Simulation summary

Compound	Space group	Case	Functional	Remark	Result	experiment
Cd₂AsBr	P3m1, No. 156	ε_biax = -0.5% in the (0001) plane	PBE	-	strain energy Es 0.419 meV per atom; average of the two in-plane principal stresses (tension taken as positive) -0.390 GPa	-
GeSb₂Se₂Te₂	-	atomically thin sheet	HSE06@PBE	doubtful: the step to a band edge, which was taken from another method's bands, may not hold here	computed direct gap Eg,dir 1.109 eV	-
wurtzite cadmium(II) telluride	P6₃mc, No. 186	+1% uniaxial deformation along [1-100]	PBEsol	-	average volume per atom 34 Å^3/atom	unstrained CdTe (F-43m): volume = 34.01 Å³/atom (diffraction)
PbSb₄Te₇	P-3m1, No. 164	-	LDA	-	average volume per atom 31 Å^3/atom	-
Be₂Zn₃S₄Se	R3m, No. 160	-	PBE	-	computed direct gap Eg,dir 1.967 eV	-
wurtzite aluminium nitride	P6₃mc, No. 186	-2.4% (0001) biaxial strain, out-of-plane dimension fixed	LDA	without LO-TO splitting	maximum zone-center phonon frequency (no LO-TO splitting) 770 cm⁻¹	AlN (F-43m): highest zone-centre phonon = 646 cm⁻¹ (film, infrared spectroscopic ellipsometry)
MgCdS₂	P3m1, No. 156	-3% [11-20] uniaxial strain, lateral dimensions fixed	LAK	-	computed E_gap 2.9 eV	-
Na₃SbAs₂I₂	Fmm2, No. 42	-	PET-OMAD-S (machine-learned potential)	doubtful: it relaxed to a cell whose proportions differ from the given one's by over 8%	enthalpy of formation -0.4 eV/atom	-
rock-salt baria	Fm-3m, No. 225	-	GW (G0W0@PBE)	-	computed E_gap 3.3 eV	band gap = 3.9 eV
Ti₂SiGeO₈	Immm, No. 71	ε_biax = +0.5% in the (001) plane	r2SCAN	-	average volume per atom 10 Å^3/atom	-
NbSi3C2Ge2	Cm	-	PET-OMAD-S (machine-learned potential)	-	VRH shear modulus G 75.11 GPa; Young's modulus (Voigt–Reuss–Hill average) 190.0 GPa; νH 0.265; speed of sound (longitudinal, polycrystalline) 6.823 km/s; isotropic aggregate VS 3.857 km/s; Debye temperature from elastic wave velocities 526.9 K	-
Ti₃V₂CN₄	R-3m, No. 166	-	PET-OMat-S (machine-learned potential)	-	enthalpy of formation -1.4 eV/atom	-
Mg2ZnSi2	P2/c	-	PET-OMAD-S (machine-learned potential)	-	VRH shear modulus G 18.77 GPa; Young's modulus (Voigt–Reuss–Hill average) 50.88 GPa	-
Ta2IrAl	Pmmm	-	PBE	doubtful: it includes the strain energy of another functional's geometry	enthalpy of formation -0.4 eV/atom	-
AgHgS	Cmcm	-	PET-OMAD-S (machine-learned potential)	doubtful: it relaxed to a cell whose proportions differ from the given one's by over 8%	maximum phonon frequency at Γ (simulation cell) 331.1 cm⁻¹	-
wurtzite zinc monoselenide	P6₃mc, No. 186	ε_biax = +2.4% in the (10-10) plane	Stillinger-Weber (force field)	-	average volume per atom 23 Å^3/atom	unstrained ZnSe (P63mc): volume = 22.39 Å³/atom (diffraction)
Nd₄Co₃Ga₁₆	P4/mmm, No. 123	-	PBE	-	average volume per atom 18 Å^3/atom	-
HfTaCSi	R3m, No. 160	-	PBE	-	lattice parameter a 3.201 angstrom; lattice constant c 20.07 angstrom; ρ 11.18 g/cm3; average nearest-neighbour interatomic distance 2.350 angstrom	-
lithium lanthanum double tungstate	I-4, No. 82	-	HSE06@PBE	-	computed E_gap 5.9 eV	-
AlGa₃N₂Sb₂	Cm, No. 8	-	rev-vdW-DF2	-	enthalpy of formation -0.1 eV/atom	-
Ti3AlN	Pm-3m	+2% uniaxial strain along [110]	LDA	doubtful	strain energy Es 1.840 meV per atom	-
Ge₅SnN₈	R-3m, No. 166	-	PBEsol	-	enthalpy of formation 0.0 eV/atom	-
Fe₅Co₂Pt₂Ni	P4/mmm, No. 123	-	PBEsol	-	enthalpy of formation -0.1 eV/atom	-
cubic rubidium germanium triiodide	-	-	PBE	-	computed E_gap 0.3 eV	-
CdZn₂Te₃	I-4m2, No. 119	under +4.5% shear between [001] and [110]	PET-MAD-S 1.6 (machine-learned potential)	-	lowest optical phonon frequency at Γ (imaginary shown as negative) 41.40 cm⁻¹	-
Ba₂WReO₆	Fm-3m, No. 225	-	CHGNet 0.3.0 (machine-learned potential)	without LO-TO splitting	maximum zone-center phonon frequency (no LO-TO splitting) 705 cm⁻¹	-
Pb₂SSe	R-3m, No. 166	-	PBE	-	bulk modulus 50 GPa	-
Cs2NaCoF6	R-3m	-0.5% biaxial strain in the (0001) plane	SevenNet-l3i5 (machine-learned potential)	-	average volume per atom 17 Å^3/atom	-
CoCu₂Al₃	Fmm2, No. 42	-	SevenNet-l3i5 (machine-learned potential)	-	average volume per atom 13 Å^3/atom	-
Sr₂ScTaO₆	P4/mmm, No. 123	-	MACE-MPA-0 (machine-learned potential)	-	elastic constant C44 69.90 GPa; νH 0.258; speed of sound (longitudinal, polycrystalline) 6.705 km/s; isotropic aggregate VS 3.830 km/s; Debye temperature from elastic wave velocities 529.3 K	-
HfTaGe₂	P4/mmm, No. 123	-	LDA	without LO-TO splitting	maximum zone-center phonon frequency (no LO-TO splitting) 264 cm⁻¹	-
ScTaZnAs	Pmmn, No. 59	-	r2SCAN	-	enthalpy of formation -0.4 eV/atom	-